{"formula": "cesium manganese fluoride (CsMnF4)", "sg": "P4/mbm", "xc": "DFT (r2SCAN)", "calculated density [g/cm3]": 4.32, "signed distance to the hull of all other phases (positive above) [meV per atom]": -4, "E_coh per atom [eV per atom]": 4.25}
{"formula": "AsNi4P2Sn", "sg": "Pmn21", "xc": "DFT (r2SCAN)", "atomic volume [Å3/atom]": 13.9}
{"formula": "lithium manganese(III) oxide (LiMnO2)", "sg": "Pnma", "xc": "r2SCAN+U", "ΔE_f [eV per atom]": -2.15, "experiment": "LiMnO2 (Pmmn): formation enthalpy -2.175 eV/atom (powder, 300 K)"}
{"formula": "potassium magnesium beryllium fluoride (KMgBe3F9)", "sg": "P63", "xc": "r2SCAN0", "computed direct gap E_g^dir [eV]": 11.16, "calculated density [g/cm3]": 2.36, "signed distance to the hull of all other phases (positive above) [meV per atom]": 12}
{"formula": "lithium uranium sulfide (Li9U2S8)", "sg": "R-3m", "xc": "DFT (r2SCAN)", "ΔE_f [eV per atom]": -1.57}
{"formula": "Ti-Cu compound TiCu", "sg": "Pmma", "xc": "DFT-PBE", "maximum local moment m_max [μB]": 0.52, "saturation magnetic polarisation J_s [T]": 0.30, "absolute value of the spin polarization at E_F [%]": 41, "ferromagnetic stabilization energy relative to the lowest competing magnetic order [meV per magnetic atom]": 5.9}
{"formula": "NiO10Sb2Si2", "sg": "P-1", "xc": "r2SCAN+U", "calculated density [g/cm3]": 4.77, "signed distance to the hull of all other phases (positive above) [meV per atom]": 100}
{"formula": "neodymium oxytelluride (Nd2O2Te)", "sg": "P-3m1", "xc": "DFT-PBE", "atomic volume [Å3/atom]": 21.5, "experiment": "Nd2O2Te (I4/mmm): volume 20.75 Å³/atom (diffraction)"}